{"compound": "ordered In0.125Ga0.875Se0.75S0.25", "space_group": "P3m1, no. 156", "system": "uniaxial strain ε = -1% along [11-20]", "method": "MACE-MPA-0+D3(BJ) (machine-learned potential)", "mean atomic volume [Å^3/atom]": 24}
{"compound": "Ti4PtLi", "space_group": "P4/mmm, no. 123", "method": "GGA-PBEsol", "mean atomic volume [Å^3/atom]": 16}
{"compound": "Ba2HfS2Se2", "space_group": "I4/mmm, no. 139", "method": "HSE", "mean atomic volume [Å^3/atom]": 29}
{"compound": "Ni3PdIn4", "space_group": "Im-3m, no. 229", "method": "LDA", "mean atomic volume [Å^3/atom]": 15}
{"compound": "Fr3OI", "space_group": "P63/mmc, no. 194", "method": "GGA-PBEsol", "mean atomic volume [Å^3/atom]": 41}
{"compound": "MoSi2-type Ti2Pd", "system": "biaxial ε_∥ = -3%, (100) plane", "method": "GGA-PBEsol", "mean atomic volume [Å^3/atom]": 15, "experiment": "unstrained Ti2Pd (I4/mmm): volume = 16.00 Å³/atom (diffraction)"}
{"compound": "ordered Rb0.6Na0.4I", "space_group": "Immm, no. 71", "method": "r2SCAN+D3(BJ)-ATM", "mean atomic volume [Å^3/atom]": 41}
{"compound": "ferruccite (sodium fluoborate)", "space_group": "Cmcm, no. 63", "method": "PET-MAD-S 1.6 (machine-learned potential)", "mean atomic volume [Å^3/atom]": 12, "experiment": "volume = 12.11 Å³/atom (diffraction)"}
{"compound": "ordered YSc0.5In0.5N2", "space_group": "Cmmm, no. 65", "system": "uniaxial strain ε = -2% along [010]", "method": "rVV10", "mean atomic volume [Å^3/atom]": 14}
{"compound": "cadmium germanium nitride", "space_group": "I-4m2, no. 119", "method": "rev-vdW-DF2", "mean atomic volume [Å^3/atom]": 21}
{"compound": "Au3Cu", "space_group": "I4/mmm, no. 139", "method": "r2SCAN+D4", "mean atomic volume [Å^3/atom]": 16, "experiment": "Au3Cu (Pm-3m): volume = 15.58 Å³/atom (diffraction)"}
{"compound": "InAl6Sb3As4", "space_group": "C2/m, no. 12", "system": "at 8 GPa", "method": "MACE-MPA-0 (machine-learned potential)", "mean atomic volume [Å^3/atom]": 19}